{"compound": "V8Hf3CuO24", "space_group": "P-1", "method": "HSE", "V/N [Å³/atom]": 13}
{"compound": "ThBeN2", "space_group": "P2_1", "method": "r²SCANh", "V/N [Å³/atom]": 13}
{"compound": "Mn2FeCo3Si2", "space_group": "Pn-3m", "method": "r²SCAN", "V/N [Å³/atom]": 11}
{"compound": "LiMg2InF8", "space_group": "P2/c", "method": "r²SCAN", "V/N [Å³/atom]": 11}
{"compound": "OsAs2Se", "space_group": "P2_1/c", "method": "GGA-PBEsol", "V/N [Å³/atom]": 19}
{"compound": "GaBiCl4", "space_group": "P-4", "method": "r²SCAN", "V/N [Å³/atom]": 37}
{"compound": "V5O9", "space_group": "C2/m", "method": "r²SCAN", "V/N [Å³/atom]": 11, "observed": "V5O9 (P-1): volume = 10.09 Å³/atom (diffraction)"}
{"compound": "TaAg3S4", "space_group": "P-43m", "method": "HSE", "V/N [Å³/atom]": 29}
{"compound": "δ-InNi", "method": "r²SCAN", "V/N [Å³/atom]": 15}
{"compound": "TcBa4O6", "space_group": "R-3c", "method": "r²SCAN", "V/N [Å³/atom]": 18}
{"compound": "Au5Ta6C4", "space_group": "R-3m", "method": "r²SCAN", "V/N [Å³/atom]": 14}
{"compound": "Ba3O2", "space_group": "I4_1md", "method": "r²SCAN+rVV10", "V/N [Å³/atom]": 36}